Simulation summary

| Formula | Space group | measured | Theory | Result |
|---|---|---|---|---|
| NiMoO4 | R-3 | NiMoO4 (C2/m): smallest direct gap 2.99 eV (single crystal, 295 K, optical absorption), band gap 2.0 eV | r²SCAN+U+rVV10 | theoretical direct band gap 3.20 eV; theoretical fundamental gap including spin–orbit effects 3.18 eV |
| cubic BAs | F-43m | smallest direct gap 4.12 eV (zinc blende, 300 K, spectroscopic ellipsometry) | HSE06 | theoretical direct band gap 4.11 eV |
| YRhO3 | Pnma | - | HSE06 | theoretical direct band gap 2.63 eV |
| KCdF3 | Pnma | - | HSE06 | theoretical direct band gap 6.20 eV |
| BeSi4O9 | Ccc2 | - | HSE06 | theoretical direct band gap 7.81 eV |
| zincblende CdS | - | band gap 2.42 eV (sphalerite, 298 K), band gap 2.53 eV (zincblende, 0 K, direct), density 4.82 g/cm³ (cubic) | HSE06 | theoretical direct band gap 2.10 eV; theoretical fundamental gap including spin–orbit effects 2.07 eV; density 4.70 g cm⁻³; energy relative to the most stable decomposition products -429 meV/atom |
| AgF | Cmcm | AgF (Fm-3m): smallest direct gap 4.63 eV (single crystal, direct transition at zone centre) | HSE06 | theoretical direct band gap 1.98 eV |
| Cs4AgAlGe2Se8 | C2 | - | HSE06+D3 | theoretical direct band gap 2.44 eV; theoretical fundamental gap including spin–orbit effects 2.35 eV; density 5.03 g cm⁻³; energy relative to the most stable decomposition products 38 meV/atom |
| SiS2 | C2/c | - | HSE06 | theoretical direct band gap 2.97 eV |
| CsAl3Si2F18 | P-3m1 | - | r2SCAN | theoretical direct band gap 8.24 eV |
| LiCu2PS4 | Pmn21 | - | HSE06 | theoretical direct band gap 2.95 eV; density 3.33 g cm⁻³; energy relative to the most stable decomposition products -5 meV/atom |
| CsRu3O6 | P21/m | - | r²SCAN+U | theoretical direct band gap 1.39 eV |
| SrPdO3 | P63cm | - | HSE06 | theoretical direct band gap 3.49 eV |
| Ac3Sb2N | Pnma | - | HSE06 | theoretical direct band gap 0.55 eV |
| ordered In0.2Ga0.7Al0.1As | P1 | - | HSE06 | theoretical direct band gap 1.33 eV |
| NaMo2(PO4)3 | R-3c | - | HSE06 | theoretical direct band gap 1.87 eV |
| CaTa2O4 | P-6m2 | - | HSE06 | theoretical direct band gap 2.59 eV; theoretical fundamental gap including spin–orbit effects 1.96 eV |
| ordered Mg0.5Zn0.5O | P4/mmm | Mg0.5Zn0.5O (alloy, P63mc): band gap 4.5 eV (film) | HSE06 | theoretical direct band gap 4.71 eV |
| Na2Ge2Se5 | Cmcm | - | HSE06 | theoretical direct band gap 2.66 eV; theoretical fundamental gap including spin–orbit effects 2.57 eV |
| RbLi2Sc3O6 | P-3m1 | - | HSE06 | theoretical direct band gap 5.78 eV |
| Ga4Rh2O9 | P-3c1 | - | HSE06 | theoretical direct band gap 3.50 eV; theoretical fundamental gap including spin–orbit effects 3.46 eV |
| Cs2AlAsS | Pbam | - | HSE06+D3 | theoretical direct band gap 2.38 eV; theoretical fundamental gap including spin–orbit effects 2.38 eV; density 4.21 g cm⁻³; energy relative to the most stable decomposition products 24 meV/atom |
| Sr3LaAlNb4SiO14 | P21 | - | HSE06 | theoretical direct band gap 2.42 eV |
| SnVO4 | C2/c | - | HSE06 | theoretical direct band gap 3.82 eV; theoretical fundamental gap including spin–orbit effects 3.62 eV |